With DFT-PBEsol, we obtain for Pd₃Pt₂Si₄ (P3m1) (at 10 GPa) a mean atomic volume of 15.0 Å^3/atom.
With HISS, we obtain for Ni₃N (P6₃22) (+3% biaxial strain in the (10-10) plane) a mean atomic volume of 9.8 Å^3/atom.
With DFT-HSE06, we obtain for double perovskite NbAlSr₂O₆ (+1.5% biaxial strain in the (001) plane) a mean atomic volume of 12.0 Å^3/atom.
With MACE-MPA-0 (machine-learned potential), we obtain for Mn2Pt2Ni5 (C2/m) a mean atomic volume of 12.7 Å^3/atom.
Calculations on RhSi₂ (Fm3̄m) with DFT-r2SCAN yield a mean atomic volume of 15.0 Å^3/atom.
Calculations on Y₆O₃N₂ (C2/m) with DFT-r2SCAN yield a mean atomic volume of 15.7 Å^3/atom.
With DFT-r2SCAN, we obtain for PdFeAs (P4/nmm) a mean atomic volume of 14.9 Å^3/atom.
With MACE-MPA-0 (machine-learned potential), we obtain for CoPtPdTe₆ (P312) a mean atomic volume of 25.1 Å^3/atom.
With DFT-r2SCAN, we obtain for Cr3Pd4 (I4/mmm) a mean atomic volume of 13.4 Å^3/atom.
Calculations on C₃Se₈ (P1̄) (at 1 GPa) with MACE-MPA-0+D3(BJ) (machine-learned potential) yield a mean atomic volume of 22.5 Å^3/atom.
Calculations on ordered W₁.₅Mo₁.₅Pt (P4̄m2) (+1.2% biaxial strain in the (001) plane) with DFT-r2SCAN yield a mean atomic volume of 15.7 Å^3/atom.
Calculations on 3R-GaSe (at 3 GPa) with r2SCAN+rVV10 yield a mean atomic volume of 22.8 Å^3/atom. As measured, GaSe (P63/mmc) at ambient pressure has a volume of 24.13 Å³/atom (diffraction).
With optPBE-vdW, we obtain for CrNaSe₂ (P3̄m1) (at 4.5 GPa) a mean atomic volume of 19.7 Å^3/atom. In the lab, CrNaSe2 (R-3m) at ambient pressure shows a volume of 20.50 Å³/atom (300 K, diffraction).
With DFT-PBEsol, we obtain for GaHg₂CuSe₃S (Cm) (Cm order with 67% unlike pairs) a mean atomic volume of 24.3 Å^3/atom.
With DFT-r2SCAN, we obtain for ordered Sn₀.₅Ge₀.₅TlP₂ (Fmm2) a mean atomic volume of 25.1 Å^3/atom.
Calculations on GeSeTe (Immm) (at 4.5 GPa) with r2SCAN+D3(BJ) yield a mean atomic volume of 26.8 Å^3/atom.
Calculations on Ga₂NbZr₃C₂ (P3̄m1) (P-3m1 order with 17% unlike pairs) with MACE-MPA-0 (machine-learned potential) yield a mean atomic volume of 16.4 Å^3/atom.
Calculations on MgSe2 (Pnnm) with DFT-PBEsol yield a mean atomic volume of 22.8 Å^3/atom.
Calculations on ZrAg₄Te₄ (I4̄2m) with DFT-PBEsol yield a mean atomic volume of 28.9 Å^3/atom.
Calculations on stannite ZnCu₂GeSe₄ (I4̄2m) with SevenNet-0+D3(BJ) (machine-learned potential) yield a mean atomic volume of 21.6 Å^3/atom. When ZnCu2GeSe4 (I-42m) is measured, the volume is 21.73 Å³/atom (diffraction).
With DFT-HSE06, we obtain for ordered Hf₀.₅Ti₀.₅MoO₅ (P1̄) a mean atomic volume of 16.1 Å^3/atom.
Calculations on C6H6 (Pbca) with r2SCAN+rVV10 yield a mean atomic volume of 9.2 Å^3/atom. Experimentally, it has a volume of 10.30 Å³/atom (150 K, diffraction).
Calculations on TaVPd10 (C2/m) with BEEF-vdW yield a mean atomic volume of 15.6 Å^3/atom.
With SevenNet-0 (machine-learned potential), we obtain for Fe₃GeO₄ (I4̄2m) (remark: not the ground state) a mean atomic volume of 13.3 Å^3/atom.